PtSnS<sub>4</sub> (#156), -1% isotropic strain within the (0001) plane
functional: r2SCAN+rVV10
volume: 21.0 Å³/atom

AlGaAu<sub>2</sub>Y (#129), -1.6% isotropic strain within the (001) plane
functional: PBEsol
volume: 19.2 Å³/atom

Ga<sub>2</sub>Ru (#123)
functional: r2SCAN-L
volume: 17.0 Å³/atom

Al<sub>7</sub>InN<sub>2</sub>P<sub>6</sub> (#25), uniaxial strain ε = -1.2% along [010]
functional: r2SCAN
volume: 18.0 Å³/atom

ordered Hf<sub>0.5</sub>Zr<sub>0.5</sub>B<sub>2</sub> (#191), -3% isotropic strain within the (10-10) plane
functional: r2SCAN
volume: 9.6 Å³/atom

In<sub>5</sub>Ni<sub>2</sub>Zr (#139), +1.5% isotropic strain within the (001) plane
functional: PET-MAD-S 1.6 (machine-learned potential)
volume: 19.0 Å³/atom

CoNi<sub>6</sub>Si<sub>7</sub> (#123), -0.5% isotropic strain within the (100) plane
functional: r2SCAN
volume: 10.8 Å³/atom

Al<sub>5</sub>N<sub>3</sub>PAs (#44), +0.5% isotropic strain within the (010) plane
functional: r2SCAN
volume: 14.1 Å³/atom

CClN (Pmmn), at 1.5 GPa
functional: r2SCAN+D3(BJ)
volume: 17.4 Å³/atom
measured: CClN (Pmmn) at ambient pressure: volume 21.63 Å³/atom (diffraction)

Hg<sub>5</sub>ZnBe<sub>2</sub>S<sub>8</sub> (#5)
functional: MACE-MPA-0 (machine-learned potential)
volume: 22.1 Å³/atom

SnTaSe<sub>2</sub> (#194)
functional: HSE06
volume: 23.3 Å³/atom

Sn<sub>4</sub>Ge<sub>2</sub>S<sub>3</sub>Te<sub>3</sub> (#10), at 1.5 GPa
functional: vdW-DF3-opt2
volume: 26.2 Å³/atom